First-principles data

Task: estimate the DFT-r2SCAN result for C15b Laves phase MgCu4Sn (-1% biaxial strain parallel to (001)).
Answer: DOS near EF (about ±0.2 eV) 0.142 states/eV per atom, strain energy per atom 1.968 meV per atom and half-trace of the in-plane stress tensor (compression negative) -2.237 GPa

Q: What does LDA (VWN) give for full-Heusler ScCo2Sn (+1.5% biaxial strain parallel to (001))?
A: The DOS near EF (about ±0.2 eV) is 0.488 states/eV per atom, the mean Fermi velocity ⟨vF⟩ is 3.469 10⁵ m/s, the electron spin polarization in an energy window around EF is 55.95 % and the highest spin magnetic moment among all atomic sites is 0.611 μB.
Experiment gives unstrained ScCo2Sn (Fm-3m) an ordered moment of 0.55 μB (for Co, magnetization at 5 K).